Simulation summary

alpha-Ba$_2$P$_2$O$_7$ | r2SCAN+rVV10 | cell volume per atom 16.2 A^3/atom; vs measured: volume = 16.33 Å³/atom (298 K, diffraction)
MgRhSn$_4$ (001) (I4/mcm) | RPBE | electron work function 3.54 eV
Ruddlesden–Popper Sr$_4$Ru$_3$O$_{10}$ (Cmce) | DFT-r2SCAN | cell volume per atom 12.8 A^3/atom; vs measured: volume = 12.87 Å³/atom (diffraction)
Mg$_2$Ir$_5$B$_2$As (P4/mbm) | DFT-r2SCAN | shear modulus of elasticity 96 GPa | Young's modulus 253 GPa
CaCu$_2$Si (101) (Pnma) | DFT-r2SCAN | E$_{surf}$ 0.94 J m⁻²
Cr$_3$MnGa$_2$ (P4mm) | DFT-r2SCAN | cell volume per atom 14.0 A^3/atom
Ta$_4$N$_5$ (I4/m) | DFT-PBEsol | bulk modulus B 314 GPa
Hf4AlC2N (P63/mmc), (10-12) surface | DFT-r2SCAN | electron work function 3.38 eV
Y$_2$Ru (Pnma) | DFT-r2SCAN | D$_{calc}$ 6.41 g/cc | energy above the convex hull of competing phases 46 meV per atom | E$_{coh}$ 5.13 eV/atom | D(E$_F$) 0.39 per eV per atom
AgSn$_{12}$Si$_{16}$P$_3$ (P1) | DFT-r2SCAN | cell volume per atom 25.0 A^3/atom
Fe$_4$Zn (Fmmm) | DFT-r2SCAN | ΔE$_f$ 0.00 eV/atom
Ag$_4$Sn$_3$Se$_8$ (P4$_1$32) | r2SCAN+rVV10 | ΔE$_f$ -0.32 eV/atom
C3H4O2N2 (C2/c) | DD-RSH-CAM | calculated minimum direct energy gap less the fundamental gap with the dielectric-dependent range-separated hybrid DD-RSH-CAM 0.00 eV
CaScO$_2$Cl (C2/m) | TASK | calculated difference between the minimum direct gap and the fundamental gap with the TASK functional 0.00 eV
Re$_4$As$_5$S$_4$ (F$\bar{4}$3m) | r2SCAN+rVV10 | bulk modulus B 108 GPa
Bi$_2$SnS$_4$ (R$\bar{3}$m) | DFT-HSE06 | calculated smallest valence-to-conduction band separation at the same k-point 1.12 eV